DFT results

formula	space group	case	functional	calculated widest gap near the Fermi level [eV]	calculated gap between filled and empty levels [eV]	measured
monoclinic Cu$_2$SiS$_3$	Cc, #9	point defect Sb$_{\mathrm{Si}}$, dopant: Sb, 16.7%	HSE06	1.985	0.000	undoped Cu2SiS3 (Cc): band gap 2.56 eV (powder)